rhombohedral Cu2Ti3TeP6O24 (No. 146) by r2SCAN => volume per atom 12.7 Å³/atom
Ba2HfZrN4 (P4mm) by PBEsol => volume per atom 17.8 Å³/atom
monoclinic BaTiO3 (No. 6), (001) biaxial strain, ε = +1.5% by PBE => volume per atom 13.4 Å³/atom [measured: unstrained BaTiO3 (R3m): volume 12.84 Å³/atom (diffraction)]
monoclinic Ca2Ge2Se3Te3 (No. 8) by PBEsol => volume per atom 27.6 Å³/atom
trigonal MoSSe (No. 156), (0001) biaxial strain, ε = +1% by GFN1-xTB (tight binding) (remark: doubtful: it relaxed to a cell whose proportions differ from the given one's by over 8%) => volume per atom 19.3 Å³/atom
NiO2 (R-3m), started as R-3m by vdW-DF2 => volume per atom 11.5 Å³/atom
monoclinic GeSi2N4 (No. 6) by PBEsol => volume per atom 11.1 Å³/atom
hexagonal NbWSe4 (No. 187) by rVV10 => volume per atom 22.1 Å³/atom